With HSE06+D3(BJ), we obtain for CuO2F6 [P-1] (at a pressure of 1 GPa) a net magnetization of 0.11 μB per atom.
Calculations on HgZn2Te3 [Imm2] with Stillinger-Weber (force field) yield a G_VRH of 17.77 GPa, a modulus of elasticity (Hill average) of 47.49 GPa, a Hill-averaged Poisson ratio of 0.336, a polycrystalline longitudinal sound velocity of 3.308 km s⁻¹, a shear sound speed (polycrystalline) of 1.644 km s⁻¹ and an elastic Debye temperature θ_D of 176.7 K.
Calculations on PdCuGa2 [P4/mmm] (in the PdCuAl2 lattice) with AM05 (remark: doubtful) yield a mean magnitude of the group velocity on the Fermi surface of 10.86 10⁵ m/s.
With TPSS, we obtain for Ta2WN3 [R32] a DOS within ~0.4 eV of E_F of 0.355 states/eV per atom and a ΔE_mix vs. P-6m2 WN and P-6m2 TaN of -11.27 meV per atom.
Calculations on MgCd4Te5 [I-4m2] (-3% biaxial strain in the (001) plane) with PBEsol yield a strain energy E_s of 7.956 meV per atom and a half-trace of the in-plane stress tensor (compression negative) of -1.280 GPa.
With HSE06, we obtain for Zr2Te3SeCl4 [Cm] (remark: doubtful: two programs disagree under PBEsol) a computed electronic band gap of 1.73 eV.
Calculations on BaLaAgS3 [Cmcm] (+1.5% uniaxial strain along [001]) with MACE-MPA-0 (machine-learned potential) yield a strain energy E_s of 1.181 meV per atom and a stress along the uniaxial loading direction (positive for tension) of 0.938 GPa.
With rev-vdW-DF2, we obtain for magnesium metagermanate [P2_1/m] a lowest zone-centre optic mode frequency (negative when imaginary) of 83.59 cm-1, an orientation-averaged phonon thermal conductivity at 300 K of 17.21 W m⁻¹ K⁻¹ and an average κ_L at 300 K (isotopically pure) of 17.75 W m⁻¹ K⁻¹.
Calculations on CaZnTeO5 [C2/c] with HSE06 yield an atomic volume of 13.1 A^3/atom.
Measurements on CaTa2O6 (phase not stated) find a band gap of 4.0 eV. With B3PW91, we obtain for calcium metatantalate [C2/m] a computed electronic band gap of 6.05 eV.
With rev-vdW-DF2, we obtain for MgY3O [Pm-3m] a DOS within ~0.2 eV of E_F of 0.611 states/eV per atom.
With PBEsol, we obtain for In4GeBi2S [I-42m] (remark: without LO-TO splitting) an ω_max(Γ) of 201 cm-1.
With PBEsol, we obtain for CoCu5 [Cmmm] a net magnetization of 0.20 μB per atom.
Calculations on chalcopyrite MgSiAs2 [I-42d] (+1.5% biaxial strain in the (001) plane) with LDA yield a strain energy E_s of 1.991 meV per atom and a half-trace of the in-plane stress tensor (compression negative) of 0.924 GPa.
With PBEsol, we obtain for Cd2SbI [I-42d] (remark: doubtful) a one-third of the trace of the high-frequency dielectric tensor of 9.054 and a long-wavelength index of refraction (isotropic average) of 3.009.
Calculations on Pt2CuGe [Cmmm] with PBEsol yield an atomic volume of 14.1 A^3/atom.
With r²SCAN, we obtain for ordered In0.8Al0.2Sb [R3m] an atomic volume of 34.0 A^3/atom.
Experiment gives KCuC2 (P42/mmc) a volume of 22.92 Å³/atom (diffraction). Calculations on KCuC2 [P4/mmm] with r²SCAN+SOC yield an atomic volume of 22.3 A^3/atom.
With CHGNet 0.3.0 (machine-learned potential), we obtain for SrGa4O7 [C2/c] (+0.75% uniaxial strain parallel to [010]) a strain energy E_s of 0.232 meV per atom and a stress along the uniaxial loading direction (positive for tension) of 0.618 GPa.
Calculations on ordered Cs2PtSTe0.5Se0.5 [Cm] (at a pressure of 6 GPa) with r²SCAN yield a static relative permittivity of 8.4.
With rVV10, we obtain for Ir4S3OCl4 [P3m1] an atomic volume of 19.1 A^3/atom.
With HISS, we obtain for TaSi [Cmcm] an atomic volume of 14.9 A^3/atom.
Calculations on Au2Ni3Sn2 [R-3m] with r²SCAN+rVV10 yield a DOS within ~0.2 eV of E_F of 0.435 states/eV per atom.
With PBEsol, we obtain for Sr2PbSnO6 [P2_1/c] (at a pressure of 12 GPa) a computed smallest valence-to-conduction band gap at the same k-point of 1.841 eV.